monoclinic GeSc2Se2Te2 (space group C2), Imm2 order / PET-OMAD-S (machine-learned potential) / V/N 25.4 A^3/atom
orthorhombic In4O4SSe (space group Pmmm), +1% biaxial strain in the (001) plane / PET-MAD-S 1.6 (machine-learned potential) / V/N 17.6 A^3/atom
orthorhombic Ba3ZrTi2O9 (space group Cmm2), +0.8% biaxial strain in the (100) plane / PET-MAD-S 1.6 (machine-learned potential) / V/N 13.8 A^3/atom
orthorhombic GeWO5 (space group Pmma), +1% uniaxial strain along [100] / GGA-PBE / V/N 11.2 A^3/atom
wurtzite magnesium monosulfide, +1.6% biaxial strain in the (0001) plane / GGA-PBEsol / V/N 22.8 A^3/atom [measured: unstrained MgS (Fm-3m): volume 17.61 Å³/atom (diffraction)]
hexagonal K5LiSe3 (space group P-62m), at 2 GPa / GGA-PBE / V/N 31.7 A^3/atom
double perovskite K2AgSbCl6 / r²SCAN / V/N 29.6 A^3/atom
tetragonal PbSn4Se5 (space group I4/mmm) / PET-OMAD-S (machine-learned potential) / V/N 26.7 A^3/atom
TiWO5 (space group I4mm) / GGA-PBE / V/N 17.7 A^3/atom
TiN (titanium(III) nitride), +0.8% biaxial strain in the (111) plane / GFN1-xTB (tight binding) / V/N 9.3 A^3/atom [measured: unstrained TiN (Fm-3m): volume 9.51 Å³/atom (diffraction)]
alpha-GeSe (space group Pnma) / DFT-LDA / V/N 21.2 A^3/atom [measured: volume 22.91 Å³/atom (diffraction)]
monoclinic AlVAs2I2 (space group Cm) / PBE+D3(BJ) / V/N 26.0 A^3/atom
WC-type hafnium(III) nitride / GGA-PBE / V/N 12.1 A^3/atom [measured: HfN (Fm-3m): volume 11.53 Å³/atom (diffraction)]
orthorhombic Ta2W3Nb (space group Cmm2) / optB88-vdW / V/N 17.0 A^3/atom
tetragonal ZrMoS5 (space group I4mm), at 2 GPa / GGA-PBE / V/N 33.9 A^3/atom
orthorhombic ordered In0.5Ga0.5P (space group Pmn2_1) / GGA-PBE / V/N 24.0 A^3/atom
Ge2SiN4 (space group I-42d), +1% biaxial strain in the (001) plane / GGA-PBE / V/N 11.2 A^3/atom
tetragonal Th2Ga (space group I4/mcm) / PET-MAD-S 1.6 (machine-learned potential) / V/N 27.3 A^3/atom [measured: volume 27.75 Å³/atom (diffraction)]
TaNbP2 (space group Pmm2), -0.8% uniaxial strain along [010] / PET-MAD-S 1.6 (machine-learned potential) / V/N 15.8 A^3/atom
tetragonal K3CrF7 (space group P4/mbm), -1.5% uniaxial strain along [100] / GGA-PBE / V/N 16.5 A^3/atom
InBP2 (space group P3m1) / PBE+D3 / V/N 18.0 A^3/atom
trigonal Ge2Y2Te5 (space group P-3m1) / DFT-LDA / V/N 29.4 A^3/atom
tetragonal Na2Mn2AsBi (space group P4mm) / GGA-PBEsol / V/N 22.1 A^3/atom
face-centered cubic cobalt metal / DFT-LDA / V/N 10.1 A^3/atom [measured: volume 11.13 Å³/atom (diffraction)]